First-principles data

Calculations on trigonal Pt-Cu-Sn compound PtCuSn$_2$ [#164] with DFT-PBEsol yield a calculated band-gap energy of 0.00 eV.
Calculations on La2YSe3 [Immm] with AM05 yield a calculated band-gap energy of 0.00 eV.
With PBE+D3(BJ), we obtain for a (010)-oriented beta-Ga$_2$Se$_3$ surface [#9] (11.7 Å film) a calculated band-gap energy of 1.26 eV. Experimentally, bulk Ga2Se3 (β, Cc) has a band gap of 2.04 eV (77 K, indirect, electroabsorption).
With DFT (LDA), we obtain for a sheet of Ga3SeS2 a calculated band-gap energy of 2.17 eV.
With DFT-HSE06, we obtain for a sheet of Pb$_3$Br$_4$Cl$_2$ a calculated band-gap energy of 3.75 eV.
With HSE06@PBE, we obtain for monoclinic InGaAlPAs$_2$ [#9] a calculated band-gap energy of 1.74 eV.
Calculations on a (100)-oriented surface of monoclinic NbAs$_2$ (niobium arsenide) [#12] (8.2 Å film) with rSCAN yield a calculated band-gap energy of 0.00 eV. Measurements on bulk NbAs2 (C2/m) find a band gap of 0 eV (a metal, no gap).
Calculations on rhombohedral Sb$_2$Se$_3$ [#166] with DFT-HSE06 yield a calculated band-gap energy of 0.28 eV. When Sb2Se3 (phase not stated) is measured, the band gap is 1.2 eV (direct, approximate value).
Calculations on the (100) surface of WGeSi [I4mm] (9.9 Å film) with WC yield a calculated band-gap energy of 0.00 eV.
Calculations on a (100)-oriented orthorhombic Pb$_2$SnSe$_2$Te surface [#44] (4.4 Å film) with DFT-HSE06 yield a calculated band-gap energy of 1.56 eV.
With PBE+D3(BJ), we obtain for a (0001)-oriented trigonal Te surface [#152] (11.9 Å film) (remark: doubtful: the gap is so narrow that the bands may be crossed or inverted) a calculated band-gap energy of 0.02 eV. Experiment gives bulk Te (P3121) a band gap of 0.33 eV (0 K).
With DFT-r2SCAN, we obtain for a (010)-oriented monoclinic Cu-Pd-Sn compound Cu$_2$PdSn surface [#11] (8.8 Å film) a calculated band-gap energy of 0.00 eV.
Calculations on a (010)-oriented cotunnite-type PbF$_2$ surface (7.7 Å film) with DFT-r2SCAN yield a calculated band-gap energy of 4.97 eV. In experiments on bulk PbF2 (CaF2 type, Fm-3m), the band gap is 5.0 eV (approximate).
Calculations on tetragonal ordered AlSb$_{0.5}$As$_{0.25}$P$_{0.25}$ [#111] with DFT-PBE yield a calculated band-gap energy of 0.65 eV.
With DFT-r2SCAN, we obtain for orthorhombic VOTe [#65] a calculated band-gap energy of 0.00 eV.
Calculations on corundum-type Ti$_2$O$_3$ with DFT (LDA) yield a calculated band-gap energy of 0.00 eV. In experiments on it, the band gap is 0.1 eV (corundum, approximate, low-temperature insulating phase).
With rSCAN, we obtain for the (100) surface of LiAgF2 [Pmn21] (7.8 Å film) a calculated band-gap energy of 1.63 eV.
With DFT-PBE, we obtain for a (11$\bar{2}$0)-oriented trigonal Sn$_2$GePb surface [#156] (9.0 Å film) a calculated band-gap energy of 0.00 eV.
With HSE06@PBE, we obtain for a sheet of Ge2Sb4SeTe7 [Cm] (1 layer) a calculated band-gap energy of 0.57 eV.
With rVV10, we obtain for a sheet of tetragonal PbZnO$_2$ (lead zinc oxide) [#99] (2 layers) a calculated band-gap energy of 0.73 eV.
With HSE03, we obtain for zinc-blende GaAs [F-43m] a calculated band-gap energy of 0.86 eV. In experiments on it, the band gap is 1.43 eV (bulk).
With HSE03, we obtain for a (10-10) film of Sr (about 7 Å thick, with La for the outermost Sr) a calculated band-gap energy of 0.00 eV.
With DFT-PBE, we obtain for a (001)-oriented monoclinic GeTi$_2$O$_6$ surface [#5] (5.9 Å film) a calculated band-gap energy of 3.32 eV.
With vdW-DF-cx, we obtain for orthorhombic HfZr$_2$N$_3$ (hafnium zirconium nitride) [#71] a calculated band-gap energy of 0.00 eV.
With DFT-r2SCAN, we obtain for monoclinic Hf$_3$Zr$_2$TiN$_6$ (hafnium zirconium titanium nitride) [#10] a calculated band-gap energy of 0.00 eV.
With PBE0@PBE, we obtain for a (11$\bar{2}$0)-oriented trigonal ordered CdSe$_{0.5}$Te$_{0.5}$ surface [#156] (8.9 Å film) a calculated band-gap energy of 2.87 eV.
With DFT-r2SCAN, we obtain for a (11-20) film of Au-Pd-Sn compound AuPdSn$_2$ (about 8 Å thick, with Ag for the outermost Sn) a calculated band-gap energy of 0.00 eV.
Calculations on a (110)-oriented cubic ordered Sn$_{0.5}$Ge$_{0.5}$ surface [#216] (11.0 Å film, hydrogen-capped) with DFT-PBE yield a calculated band-gap energy of 0.33 eV.
With DFT-PBE, we obtain for a (100) film of Ni2Ag3 (about 8 Å thick) a calculated band-gap energy of 0.00 eV.
Calculations on a (010) film of Ca2SnGe (about 9 Å thick (on the ordered crystal's own axes), with Ba for the outermost Ca) with DFT-HSE06 yield a calculated band-gap energy of 0.00 eV.
Calculations on the (11-20) surface of Cd5S2SeTe2 [R3m] (8.7 Å film) with DFT-PBEsol yield a calculated band-gap energy of 1.35 eV.
Calculations on orthorhombic Ga$_2$AlAs$_2$Sb [#44] with HSEsol yield a calculated band-gap energy of 1.19 eV.